Simulation summary

[GGA-PBEsol] (001) MoAlB MAB phase surface, 6.2 Å thick film: surface energy = 3.0 J/m2
[GLLB-SC] CdI2-type hafnium diselenide, 2D sheet, 3L: theoretical smallest direct gap = 2.111 eV; vs expt.: bulk HfSe2 (1T, P-3m1): smallest direct gap 2.02 eV (reflectivity)
[PBEsol+D3] wurtz-stannite Li₂CdSnS₄, Cl incorporated on the S sublattice (site 2 of 3), 1-in-16 replacement (remark: doubtful: it includes the strain energy of another functional's geometry): substitution energy = 0.0 eV
[PET-OMAD-S (machine-learned potential)] TaSe₂ (tantalum diselenide), neutral Se vacancy defect in a sheet, 36-atom simulation cell, Se-rich chemical potentials: defect formation energy = 1.9 eV
[GGA-PBE] (112̄0) w-boron nitride surface, 11.5 Å thick film: mean distance to the nearest neighbour = 1.522 Å, distance between the film's outermost nuclei = 10.13 Å, shortest distance between two atoms = 1.417 Å
[DFT-LDA] (001) beta-zirconium monosilicide surface, 13.2 Å thick film (remark: doubtful: it includes the strain energy of another functional's geometry): surface energy = 2.1 J/m2
[MS2] Au [Fm-3m], (111) surface, 4.7 Å film: density of states within about 0.2 eV of the Fermi level = 0.308 states/eV per atom
[r²SCAN] tetragonal TaNb₂WRu₂ [P4mm], Bi incorporated on the Ta sublattice, 1-in-4 replacement: density of states within about 0.4 eV of the Fermi level = 0.799 states/eV per atom
[GGA-PBE] Al5PAs4 [R3m], (11-20) surface, 4.0 Å film: theoretical smallest direct gap = 2.150 eV
[GGA-PBEsol] InGaN2 [P3m1], (11-20) surface, 8.3 Å film: electron affinity = 4.6 eV
[GGA-PBE] (112̄0) trigonal GaAl₂P₃ surface [P3m1], 7.7 Å thick film (remark: doubtful: it includes the strain energy of another functional's geometry): surface energy = 0.8 J/m2
[GGA-PBEsol] CsI3 [Pnma], (001) surface, 5.0 Å film: electron affinity = 3.9 eV
[GGA-PBE] trigonal In₂CO [P3m1]: volume = 17 Å³/atom
[GGA-PBEsol] Zr [Fm-3m]: lattice constant a = 4.464 Å
[GGA-PBE] tetragonal LaYSi [I4/mmm], neutral Y vacancy defect, periodic cell with 30 atoms: density of states within about 0.4 eV of the Fermi level = 0.953 states/eV per atom
[GGA-PBE] (112̄0) rhombohedral ordered ZnS₀.₂Se₀.₄Te₀.₄ surface [R3m], 4.1 Å thick film: surface energy = 0.2 J/m2
[GGA-PBEsol] orthorhombic Li₃Mg₃Ag₂ [Amm2], Au incorporated on the Mg sublattice (site 1 of 2), Au doping level: 8.33%: density of states within about 0.4 eV of the Fermi level = 0.351 states/eV per atom
[DFT-LDA] (101̄0) hexagonal TaGeC₂ surface [P6₃mc], 8.4 Å thick film: work function = 4.6 eV
[PBE0@PBE] trigonal ordered WS₀.₅Se₁.₅ [P3m1]: theoretical widest gap near the Fermi level = 2.066 eV, theoretical gap between filled and empty levels = 2.066 eV
[r²SCAN] W₂MoS₅Se, neutral S vacancy defect (site 3 of 5) in a sheet, periodic cell with 27 atoms: height between the outermost atoms = 3.315 Å, mean outward shift of the defect site's first shell of neighbours = -0.016 Å, largest shift of a host atom = 0.069 Å
[PET-OMAD-S (machine-learned potential)] hexagonal ZrWC₂ [P6̄m2]: volume = 12 Å³/atom
[DFT-LDA] tetragonal Pb₂TiVO₆ [P4/mmm]: energy of formation = -2.5 eV/atom
[GGA-PBEsol] monoclinic Hf₂ZrMoC₄ [C2/m]: density of states within about 0.2 eV of the Fermi level = 0.355 states/eV per atom
[optB88-vdW] rhombohedral PtCuAl₄ [R3̄m] (remark: doubtful: it includes the strain energy of another functional's geometry): energy of formation = -0.6 eV/atom
[vdW-DF] (010) orthorhombic Ta₂WCN₂ surface [Amm2], 7.3 Å thick film: density of states within about 0.2 eV of the Fermi level = 0.483 states/eV per atom
[r²SCAN] orthorhombic Au₂PbP₂ [Cmcm], Mg incorporated on the Au sublattice (2-fold site), 1-in-12 replacement: substitution energy = -0.1 eV
[GFN1-xTB (tight binding)] Ga4AsP3 [P-43m]: volume = 23 Å³/atom
[PET-MAD-S 1.6 (machine-learned potential)] Sr2TiNbO6 [I4/m], La substituting for Sr, 1 in 6: substitution energy = -0.1 eV
[PBE+D3(BJ)] (001) monoclinic AuIn₂Sb₂ surface [P2/c], 11.4 Å thick film (remark: doubtful: it includes the strain energy of another functional's geometry): surface energy = 0.7 J/m2
[GGA-PBE] CuZn, (110) thin film, ca. 8 Å thick, outermost copper exchanged for titanium: mean distance to the nearest neighbour = 2.659 Å, height between the outermost atoms = 7.810 Å, distance from a replaced site to the nearest atom of the rest of the film = 2.672 Å
[r²SCAN] (101̄0) 4H-germanium surface, 6.9 Å thick hydrogen-passivated film: electron affinity = 3.4 eV
[GGA-PBEsol] (010) orthorhombic FeNiB₂ surface [Pmc2₁], 3.9 Å thick film: mean distance to the nearest neighbour = 1.860 Å, distance between the film's outermost nuclei = 2.736 Å, shortest distance between two atoms = 1.707 Å